First-principles data

According to DFT (LDA), rock-salt NpTe has a V/N of 27.6 A^3/atom.
According to MACE-MPA-0 (machine-learned potential), Sr2CaP4 (space group Fdd2) has a V/N of 25.1 A^3/atom.
At the MEAM (force field) level, MnFe7 (space group I4/mmm) shows a V/N of 11.8 A^3/atom.
According to DFT-r2SCAN, Al2 As5 Ga2 In1 (space group Cm) has a V/N of 19.5 A^3/atom.
At the DFT (LDA) level, Au (space group C2/m) shows a V/N of 16.7 A^3/atom. In the lab, Au (Fm-3m) shows a volume of 16.96 Å³/atom (diffraction).
According to DFT-PBEsol, As2 Mg1 Ni5 (space group C2/m) has a V/N of 13.0 A^3/atom.
At the DFT-HSE06 level, SrMnF6 (space group R-3m) shows a V/N of 12.7 A^3/atom.
At the DFT-r2SCAN level, Sb3 Te1 Y4 (space group Cmmm) shows a V/N of 29.8 A^3/atom.
At the PET-OMat-S (machine-learned potential) level, Cr1 In2 O6 Sc1 (space group R3) shows a V/N of 12.1 A^3/atom.
At the DFT-PBEsol level, Zr2N2Se (space group P63/mmc) shows a V/N of 14.9 A^3/atom.
At the PET-MAD-S 1.6+D3(BJ) (machine-learned potential) level, Hg1 Mg3 S1 Te4 Zn1 (space group Cm) shows a V/N of 30.3 A^3/atom.
According to DFT-PBEsol, As4 Ni2 Pd2 Ti1 Zr2 (space group Pm) has a V/N of 16.2 A^3/atom.
At the SevenNet-0 (machine-learned potential) level, Sc4RuZn (space group P4/mmm) (remark: doubtful: it relaxed to a cell whose proportions differ from the given one's by over 8%) shows a V/N of 19.9 A^3/atom.
According to DFT-PBEsol, Ir4 Zn5 (space group I4/mmm) has a V/N of 13.6 A^3/atom.
According to DFT-PBEsol, zircon DyVO4 has a V/N of 13.2 A^3/atom. When DyVO4 (I41/amd) is measured, the volume is 13.34 Å³/atom (diffraction).
At the PET-OMat-S (machine-learned potential) level, Zr3Ti5Au2Ag2 (space group Imm2) shows a V/N of 18.9 A^3/atom.
According to PET-OMat-S (machine-learned potential), Bi1 Se4 Tl5 (space group C2/m) has a V/N of 34.1 A^3/atom.
At the SevenNet-l3i5 (machine-learned potential) level, Ag1 Cu2 I4 (space group C2) shows a V/N of 34.1 A^3/atom.
At the LDA+SOC level, Pb1 Ru1 Sn1 (space group Ima2) shows a V/N of 19.8 A^3/atom.
At the MEAM (force field) level, Fe3 Mn1 Ni2 (space group P4mm) shows a V/N of 11.7 A^3/atom.
According to DFT-r2SCAN, In2 Mn1 Mo1 O6 (space group R3) has a V/N of 12.1 A^3/atom.
According to DFT-r2SCAN, Cd4 Mg4 S4 Se3 Te1 (space group I4/mmm) has a V/N of 21.3 A^3/atom.
According to DFT-PBEsol, Bi2 Ni3 Te2 (space group C2/m) has a V/N of 20.2 A^3/atom.
At the DFT-PBEsol level, As2 Ga2 In1 N1 (space group P1) shows a V/N of 19.8 A^3/atom.
According to PET-OMat-S (machine-learned potential), Ni3 Sc2 Si1 (space group P63/mmc) has a V/N of 13.8 A^3/atom.
According to DFT-HSE06, ordered Al1.5In0.5O3 (space group C2/m) has a V/N of 9.8 A^3/atom.
At the DFT-r2SCAN level, Cu1 Pb1 Y1 (space group P63mc) shows a V/N of 22.4 A^3/atom.
At the r2SCAN+rVV10 level, Cr1 Cu2 Na2 Te4 (space group C2/m) shows a V/N of 24.0 A^3/atom.
According to PET-OMat-S (machine-learned potential), Mg2Er (space group P63/mmc) has a V/N of 25.4 A^3/atom. When it is measured, the volume is 25.20 Å³/atom (diffraction).
At the rev-vdW-DF2 level, As3 Sb1 Te3 (space group Cm) shows a V/N of 27.5 A^3/atom.
According to DFT-PBEsol, N1 Zn1 Zr2 (space group R-3m) has a V/N of 15.7 A^3/atom.
At the PET-OMAD-S (machine-learned potential) level, Al1 Ga1 La1 Y1 (space group I-4m2) shows a V/N of 24.0 A^3/atom.